DFT results

DFT-PBE gives NaCl-type BaSe a volume of 37.2 Å3/atom. When BaSe (Fm-3m) is measured, the volume is 35.94 Å³/atom (diffraction).
DFT (r2SCAN) gives IrCu2NiAl4 (Pmm2) an average DOS within approximately ±0.2 eV of the Fermi level of 0.311 states/eV per atom.
PBE0@PBE predicts that La2YLuO6 (Pm) has a theoretical electronic band gap of 6.62 eV.
DFT-PBE predicts that AlNbO₄ (P4̄m2, tetragonal) (on the lattice of ScNbO4) has a hole effective mass (harmonic mean over directions) of 1.014 mₑ.
DFT-PBEsol gives LaSbIn₂O₆ (P3̄m1, trigonal) a volume of 15.0 Å3/atom.
DFT-PBEsol predicts that CdPb₃Te₄ (Pm3̄m, cubic) (+2.4% biaxial strain in the (001) plane, other dimensions held) has a strain energy of 13.37 meV/atom and an average in-plane normal stress (+ tensile, − compressive) of 2.609 GPa.
DFT-PBE gives Co₃Ni₅Si₃Ge (Pm, monoclinic) (+2.25% shear strain between [001] and [100]) an average DOS within approximately ±0.4 eV of the Fermi level of 0.629 states/eV per atom.
MACE-MPA-0+D3(BJ) (machine-learned potential) predicts that NaCaIn₃P₄ (P4̄3m, cubic) has a bulk modulus K of 54 GPa.
HSE06@PBE predicts that spinel ZnIn2O4 (Fd-3m) (+1% biaxial strain in the (001) plane, other dimensions held) has a theoretical smallest valence-to-conduction band gap at the same k-point of 2.534 eV.
CHGNet 0.3.0 (machine-learned potential) predicts that Ge₂Si₃ (Cm, monoclinic) (-1% biaxial strain in the (010) plane) has a strain energy of 1.125 meV/atom and an average in-plane normal stress (+ tensile, − compressive) of -0.791 GPa.
EAM (force field) predicts that PtAu (P4/mmm, tetragonal) has a total energy with respect to the R3̄m-ordered phase of -45.83 meV/atom.
DFT-PBEsol predicts that Co3Cu3Cd2N2 (P-4m2) (+1.6% biaxial strain in the (001) plane) has a volume of 11.5 Å3/atom.
DFT-PBE gives YAl₃O₆ (Pm, monoclinic) a hole effective mass (harmonic mean over directions) of 2.768 mₑ.
DFT-PBEsol predicts that Zr₂Ni (I4/mcm, tetragonal) has a volume of 17.7 Å3/atom. When Zr2Ni (I4/mcm) is measured, the volume is 18.32 Å³/atom (diffraction).
r2SCAN+D3(BJ)-ATM gives LaSc₂BiO₆ (R3, rhombohedral) a volume of 13.4 Å3/atom.
DFT-PBEsol gives α-PbO2-type SnO₂ (Pbcn, orthorhombic) a maximum first-shell bond length around oxygen of 2.115 Å.
DFT-PBE predicts that MgCdZn₄O₆ (P3m1, trigonal) has an enthalpy of formation of -1.55 eV per atom.
DFT-PBEsol predicts that ZrTiN₂ (P4/mmm, tetragonal) (at 3 GPa) has an average DOS within approximately ±0.2 eV of the Fermi level of 0.406 states/eV per atom and a Fermi velocity averaged over the Fermi surface of 7.405 10⁵ m/s.
DFT (LDA) predicts that Ru₅Si₃ (Pbam, orthorhombic) (+1.2% uniaxial strain along [001]) has a theoretical electronic band gap of 0.00 eV.
DFT-PBEsol predicts that Ca3Mn2O7 (Cmc21) (+1.5% uniaxial strain along [001]) (remark: doubtful) has a hole effective mass (harmonic mean over directions) of 4.643 mₑ.
DFT (LDA) gives Fe₂Ga₃Al₃ (P2/m, monoclinic) (remark: doubtful: the gap is so narrow that the bands may be inverted) an average electron effective mass of 1.05 mₑ.
AM05 predicts that Ti₄Si₃Ge (P2/m, monoclinic) (remark: doubtful: it includes the strain energy of another functional's geometry) has an enthalpy of formation of -0.62 eV per atom.
DFT-PBE gives InGaPAs (P-4m2) (-2.4% biaxial strain in the (110) plane) a strain component in the direction normal to (110) of 2.264 %.
DFT (LDA) gives Bi₃Sb (Pm, monoclinic) (+1.5% uniaxial strain along [001]) a volume of 33.5 Å3/atom.